DSH run on chalcopyrite CuBS2 finished: calculated band gap = 3.07 eV [experiment: optical gap = 3.61 eV (at an unstated temperature, by diffuse reflectance, on a powder)]
MGGAC run on Hf2ZnIn in #123 finished: calculated band gap = 0.00 eV
DFT-HSE06 run on zinc-blende indium antimonide finished: calculated band gap = 0.27 eV [experiment: band gap = 0.18 eV (cubic, 300 K)]
DFT (LDA) run on RhCu2In in #119 finished: calculated band gap = 0.00 eV
DFT-PBEsol run on fct CoPt, +2.4% uniaxial strain along [110], other dimensions held finished: calculated band gap = 0.00 eV [experiment: unstrained CoPt (phase not stated): band gap = 0 eV (metallic, no gap)]
LAK run on LiVTe2 in P63/mmc finished: calculated band gap = 0.28 eV
DFT-HSE06 run on Sr2CN2F2 in #164, -1% uniaxial strain along [1-100] finished: calculated band gap = 4.99 eV
DFT (LDA) run on Mg3Ca in #225 finished: calculated band gap = 0.00 eV
vdW-DF-cx run on Hf2TaNbGe2 in #71 finished: calculated band gap = 0.00 eV
DFT-r2SCAN run on GaAlPSb in #115, at 6 GPa finished: calculated band gap = 0.70 eV
DFT-HSE06 run on Al2NiSi in P63/mmc finished: calculated band gap = 0.00 eV
DFT-PBEsol run on BaMg2O3 in #71 finished: calculated band gap = 3.13 eV